DFT results

ordered TaSi0.5Ge0.5 (No. 25) by GGA-PBEsol (remark: without LO-TO splitting) => highest phonon wavenumber at q = 0 (without LO–TO splitting) 374 cm-1
intermetallic TiW (No. 221), +1.2% uniaxial strain along [111] by GGA-PBEsol (remark: without LO-TO splitting) => highest phonon wavenumber at q = 0 (without LO–TO splitting) 245 cm-1
indium gallium aluminum sulfide (In2GaAlS6) (No. 187) by GGA-PBEsol (remark: without LO-TO splitting) => highest phonon wavenumber at q = 0 (without LO–TO splitting) 444 cm-1
WZ AlAs, on the lattice of GaAs by GGA-PBEsol (remark: without LO-TO splitting) => highest phonon wavenumber at q = 0 (without LO–TO splitting) 356 cm-1 [experiment: unstrained AlAs (zinc blende, F-43m): highest zone-centre phonon 363 cm⁻¹ (Raman)]